DFT results

In3FeZr2 (P6_3/mmc, #194), at the lattice parameters of Zr2FeAl3
functional: MACE-MPA-0 (machine-learned potential)
bulk modulus K: 251 GPa

SrO2 (Pnma), +0.8% biaxial strain in the (001) plane
functional: DFT-PBEsol
median optical excitation energy: 9.617 eV
E_strained − E_unstrained: 0.516 meV/atom
average in-plane stress (tensile positive): 0.715 GPa

AlPtO4 (Cmmm, #65)
functional: DFT-PBEsol
theoretical VBM–CBM gap: 0.00 eV

SrAg2SiTe3Se (P1)
functional: MACE-MPA-0+D3(BJ) (machine-learned potential)
lowest zone-center optical phonon frequency (negative if imaginary): 27.76 cm⁻¹

Sr2SiCN4 (C2/m, #12), -2.4% (001) biaxial strain
functional: MACE-MPA-0 (machine-learned potential)
E_strained − E_unstrained: 4.109 meV/atom
average in-plane stress (tensile positive): -1.508 GPa

ZnBaGeS4 (P2_1/m, #11)
functional: PET-OMAD-S (machine-learned potential)
V/N: 23.9 Å³ per atom

CoW2B2 (P4/mbm, #127)
functional: DFT-PBEsol
V/N: 10.2 Å³ per atom
observed: CoW2B2 (Immm): volume = 10.26 Å³/atom (diffraction)

Al3SbO7 (R3m), on the lattice of Al3PO7
functional: PBEsol+D3(BJ)
electron effective mass m*: 0.48 mₑ

Ni5La (P6/mmm, #191), at the lattice parameters of PuNi5
functional: DFT-PBEsol
electronic density of states near the Fermi level (within about 0.2 eV): 1.042 states/eV per atom
spin polarization near EF: -14.56 %
largest atomic spin magnetic moment: 0.276 Bohr magnetons

Hg2Eu (P6/mmm, #191)
functional: DFT (r2SCAN)
remark: doubtful: it includes the strain energy of another functional's geometry
ΔHf: -0.55 eV atom⁻¹

SnSO3 (P2_1/m, #11)
functional: TPSS
electron effective mass m*: 0.62 mₑ

Nb2TaBa4LiO12 (I4/mmm, #139)
functional: DFT-PBEsol
V/N: 13.7 Å³ per atom

Sn6Pt2SrBa (Amm2, #38)
functional: r²SCAN+SOC
ΔHf: -0.68 eV atom⁻¹

ZnGaInO4 (R3m, #160), +0.5% (10-10) biaxial strain
functional: hybrid DFT (HSE06)
V/N: 11.8 Å³ per atom

Nb3ZrC2P2 (P3m1, #156)
functional: r²SCAN+rVV10+SOC
electronic density of states near the Fermi level (within about 0.2 eV): 0.245 states/eV per atom

ordered GaP0.875Sb0.125 (I-42m, #121)
functional: DFT-PBEsol
ΔHf: -0.34 eV atom⁻¹